Calculated properties

PBEsol run on In₆P₄SbAs (space group Cm), (010) plane strained biaxially by -1.5% finished: average volume per atom = 26.8 Å3/atom
PBEsol run on Nb₂O₅ (niobia) (space group C2/m) finished: average volume per atom = 17.7 Å3/atom [lab value: volume 14.64 Å³/atom (diffraction)]
r2SCAN+D3(BJ) run on TeBr₃ (space group Cm), at 2 GPa finished: average volume per atom = 30.6 Å3/atom
WC run on GaNaH (space group R-3m) finished: average volume per atom = 17.2 Å3/atom